Computed values

crystal	space group	system	theory	remark	result	measured
β-cristobalite SiO2	I-42d, no. 122	-	GGA-PBEsol	-	C33 82.22 GPa; C44 19.82 GPa; VRH Poisson's ratio 0.044; isotropic aggregate V_P 5.235 km/s; transverse sound velocity v_t of the polycrystalline aggregate 3.616 km/s; Θ_D (elastic) 471.5 K	SiO2 (P3121): Debye temperature 567 K (from elastic constants, from Voigt-Reuss-Hill speeds of measured elastic constants); SiO2 (amorphous): Poisson's ratio 0.17, longitudinal speed of sound 5900 m/s (silica glass), transverse speed of sound 3.75 km/s (approximate)
PbZn2O3	Immm	-	vdW-DF-cx	-	Θ_D (elastic) 367.5 K	-
Sc2SSe2	Immm, no. 71	-	LDA	-	calculated VBM–CBM gap 0.29 eV	-
ScGe3BiTe6	R3m	-	LDA	-	ΔE_f -0.35 eV per atom	-
C14H12Cl6Si2	P-1	at 1 GPa	HSE06+D3	doubtful	hole conductivity effective mass (directional harmonic mean) 4.808 mₑ	-
CaSmPd2As2	P-3m1, no. 164	-	PET-OMat-S (machine-learned potential)	-	frequency of the lowest Γ-point optical mode (negative values denote imaginary frequencies) 57.12 cm-1	-
Sn6Ge5Si	P3m1, no. 156	(0001) in-plane biaxial strain of -2.4%	r²SCAN	-	electronic DOS in a window of about ±0.4 eV centered on the Fermi energy 0.185 states/eV per atom; mean in-plane stress (negative in compression) -2.949 GPa	-
ZrCo2P2	I4/mmm, no. 139	-	r²SCAN	-	ΔE_f -0.91 eV per atom	-